MACE-MPA-0 (machine-learned potential) run on SnPbS2 (P4/mmm), +1.5% shear strain between [110] and [001] finished: energy relative to the unstrained cell = 0.252 meV/atom, shear stress = 0.205 GPa
DFT-PBE run on Sc3V3Bi2 (Amm2), at 2 GPa (remark: doubtful) finished: density of states within about 0.2 eV of the Fermi level = 1.155 states/eV per atom
DFT-PBEsol run on ordered Ge0.25Si0.75O2 (No. 5), under uniaxial strain of +1.6% in the [010] direction, other dimensions fixed finished: calculated band gap = 4.58 eV
MACE-MPA-0+D3(BJ) (machine-learned potential) run on 1T-SnSe2 (P-3m1), +0.5% uniaxial strain along [1-100] finished: lowest optical phonon at the zone centre (negative if imaginary) = 116.5 cm⁻¹
DFT-PBEsol run on Ba2H3NO6 (No. 189), uniaxial [0001] strain of +2% (remark: doubtful) finished: electron effective mass = 3.43 electron masses
PET-OMat-S (machine-learned potential) run on ordered PdGe0.5Si0.5 (No. 123) (remark: without LO-TO splitting) finished: highest zone-center phonon = 281 cm⁻¹
MACE-MPA-0 (machine-learned potential) run on MgZn2Se3 (P3m1) finished: elastic constant C44 = 18.60 GPa
revTPSS run on SnRuBa2O6 (No. 123), uniaxial [100] strain of -2% finished: calculated band gap = 0.00 eV
mBJ run on Sc2GeSiO7 (No. 8) finished: calculated smallest direct gap = 6.038 eV
DFT-PBEsol run on ordered Si0.25Ge0.75C (No. 215), uniaxial [001] strain of +1% finished: hole mass (harmonic mean over directions) = 0.481 m_e, energy relative to the unstrained cell = 0.939 meV/atom, uniaxial stress, positive in tension = 2.827 GPa
PBE+D4 run on monoclinic sodium hydroxide, under biaxial strain of +1% in the (001) plane finished: electron effective mass = 0.47 electron masses
DFT (LDA) run on MoSSe (No. 187), under uniaxial strain of -2.4% in the [1-100] direction, other dimensions fixed (remark: without LO-TO splitting) finished: highest zone-center phonon = 470 cm⁻¹; vs expt.: MoSSe (Janus 2H-type monolayer, P3m1): highest zone-centre phonon 441 cm⁻¹ (monolayer, 298 K, Raman)
MACE-MPA-0+D3(BJ) (machine-learned potential) run on ordered In0.75Ga0.25As0.5Sb0.5 (No. 115) (remark: without LO-TO splitting) finished: highest zone-center phonon = 215 cm⁻¹
DFT-PBE run on β-silicon nitride, (0001)-plane biaxial strain: +1.5%, cell clamped out of plane finished: mean distance to the nearest neighbour = 1.761 Å, shortest distance from N to its first shell of neighbours = 1.760 Å, longest distance from N to its first shell of neighbours = 1.768 Å
DFT-r2SCAN run on AgW4Ta3 (No. 6), uniaxial [010] strain of +1% finished: density of states within about 0.2 eV of the Fermi level = 0.670 states/eV per atom
DFT-r2SCAN run on NbZrO4 (No. 123), +3.38% shear deformation between [110] and [001] finished: density of states within about 0.2 eV of the Fermi level = 0.739 states/eV per atom
PET-MAD-S 1.6 (machine-learned potential) run on ordered MgS0.6Se0.4 (No. 160) finished: formation energy = -1.59 eV per atom
PET-OMAD-S (machine-learned potential) run on Au5Sn (R32) finished: volume = 17.8 Å³ per atom; vs expt.: volume 17.88 Å³/atom (diffraction)
PBE+U run on CuLuEuS3 (No. 63) finished: volume = 21.1 Å³ per atom
DFT-r2SCAN run on In3AuNi2 (No. 66), at 7.5 gigapascals finished: density of states within about 0.4 eV of the Fermi level = 0.398 states/eV per atom
DFT (LDA) run on Ag2ZnGeS4 (I-4), +0.75% biaxial strain in the (001) plane finished: lattice constant a = 5.602 Å, lattice constant c = 10.31 Å, density = 4.949 g/cm³, mean distance to the nearest neighbour = 2.302 Å, shortest distance from Ag to its first shell of neighbours = 2.457 Å, longest distance from Ag to its first shell of neighbours = 2.484 Å; vs expt.: unstrained Ag2ZnGeS4 (tetragonal): density 4.6799 g/cm³ (calculated from X-ray lattice parameters)
DFT-PBE run on ordered PbS0.25Se0.25Te0.5 (No. 12) (remark: doubtful) finished: electron effective mass = 0.14 electron masses
DFT-PBEsol run on Zn2AuMn3 (No. 65) finished: magnetic moment = 1.62 μB per atom
DFT-r2SCAN run on CdNiSe2 (R3m), +0.8% biaxial strain in the (0001) plane finished: density of states within about 0.2 eV of the Fermi level = 0.467 states/eV per atom, mean Fermi velocity = 3.424 10⁵ m/s, spin polarisation near the Fermi level = -31.95 %, largest spin moment on one atom = 1.179 μB